Q: What does r2SCAN give for LiAlF4 in C2/m?
A: The average volume per atom is 16 Å^3/atom.

Q: What does r2SCAN give for trigonal MgBaAsH in #156?
A: The average volume per atom is 22 Å^3/atom.

Task: estimate the r2SCAN result for trigonal magnesium arsenide.
Answer: average volume per atom 21 Å^3/atom
When Mg3As2 (Pn-3m) is measured, the volume is 22.70 Å³/atom (diffraction).

Task: estimate the PBEsol result for CaPtSi in I41md.
Answer: average volume per atom 20 Å^3/atom

Task: estimate the r2SCAN result for BaIn2W2O8 in R-3m.
Answer: average volume per atom 20 Å^3/atom

Q: What does r²SCAN+rVV10 give for orthorhombic AgSbI4 in #74?
A: The average volume per atom is 37 Å^3/atom.

Task: estimate the r2SCAN result for CoMoN2 in R3m.
Answer: average volume per atom 10 Å^3/atom

Task: estimate the HSE06 result for Cu2AlBSe4 in I-4.
Answer: average volume per atom 19 Å^3/atom

Task: estimate the r²SCAN+U result for α-iron(III) fluoride.
Answer: average volume per atom 13 Å^3/atom
Experiment gives it a volume of 12.98 Å³/atom (diffraction).

Q: What does PBEsol give for MnP-type palladium monogermanide in #62?
A: The average volume per atom is 16 Å^3/atom.
In the lab, it shows a volume of 15.75 Å³/atom (diffraction).

Q: What does r²SCAN+rVV10 give for rhombohedral palladium monotelluride in #166?
A: The average volume per atom is 23 Å^3/atom.
In experiments on PdTe (P63/mmc), the volume is 21.17 Å³/atom (diffraction).

Task: estimate the r²SCAN+rVV10 result for triclinic barium germanate in #2.
Answer: average volume per atom 17 Å^3/atom

Task: estimate the r²SCAN+rVV10 result for rhombohedral chromium oxyhydroxide in #160.
Answer: average volume per atom 9 Å^3/atom
When CrO(OH) (R3m) is measured, the volume is 8.56 Å³/atom (300 K, diffraction).

Q: What does r2SCAN give for orthorhombic Ag3Ba2Ge5 in #72?
A: The average volume per atom is 23 Å^3/atom.

Q: What does r²SCAN+rVV10 give for tetragonal PtPdSrAs2 in #119?
A: The average volume per atom is 20 Å^3/atom.

Task: estimate the r²SCAN+rVV10 result for PdSbPo in Pca21.
Answer: average volume per atom 25 Å^3/atom